First-principles data

Al5N2P3 in R3m, rhombohedral, -1.6% axial strain in the [11-20] direction / PET-OMAD-S (machine-learned potential) (remark: without LO-TO splitting) / highest zone-center phonon frequency: 677 cm⁻¹
K2Bi2O2SSe in P4mm, tetragonal / BEEF-vdW / formation energy: -0.82 eV per atom
Co2B (dicobalt boride) in I4/mcm, tetragonal, under biaxial strain of +1.6% in the (001) plane / DFT-PBEsol / density of states within about 0.2 eV of the Fermi level: 1.189 states/eV per atom / spin polarisation near the Fermi level: -51.98 % / largest spin moment on one atom: 0.959 μB / energy relative to the unstrained cell: 6.608 meV/atom / mean in-plane stress, positive in tension: 7.222 GPa [experiment: unstrained Co2B (I4/mcm): ordered moment 0.764 μB (for Co, saturation magnetization)]
RbKCaH4 in I4mm, +5.4% shear strain between [001] and [100] / DFT-PBEsol / lowest optical phonon at the zone centre (negative if imaginary): 64.50 cm⁻¹ / mean electronic relative permittivity: 3.075 / long-wavelength refractive index (mean over directions): 1.754
NaGaBr3 in C2/m, monoclinic / DFT (r2SCAN) (remark: doubtful) / hole mass (harmonic mean over directions): 1.990 m_e
MgZnSi2P4 in I-4 / DFT-PBEsol / bulk modulus: 84 GPa
HfTiCu in I4mm, tetragonal, +3% [100] uniaxial strain, lateral dimensions fixed / DFT (r2SCAN) (remark: without LO-TO splitting) / highest zone-center phonon frequency: 239 cm⁻¹
Ti2Nb2SeS in Imma / rVV10 / formation energy: -0.83 eV per atom